First-principles data

Within r2SCAN+rVV10, a configurationally random alloy of BaAgBi0.5P0.5 (P63/mmc, #194) is found to have a volume of 29.2 Å³ per atom. LaHo3S6 (P21/m, #11) was studied in r2SCAN, where its volume equals 23.7 Å³ per atom. Within r2SCAN, a configurationally random alloy of ScPt0.476Ni0.524Sn (P-62m, #189) is found to have a volume of 18.5 Å³ per atom. BaMg2Sb2 (P-3m1, #164) was studied in r2SCAN+rVV10, where its volume equals 32.1 Å³ per atom. As measured, it has a volume of 31.92 Å³/atom (diffraction). A configurationally random alloy of V0.5Pd0.5F3 (C2/c, #15) was studied in r2SCAN+U, where its volume equals 12.8 Å³ per atom. Within r2SCAN, a configurationally random alloy of Ag2.25Cu0.75PS4 (Pmn21, #31) is found to have a volume of 20.3 Å³ per atom. A configurationally random alloy of CdSi(As0.625P0.375)2 (I-42d, #122) was studied in r2SCAN, where its volume equals 22.9 Å³ per atom. A configurationally random alloy of (Fe0.25Ga0.75)2O3 (R-3c, #167) was studied in r2SCAN+U, where its volume equals 9.8 Å³ per atom.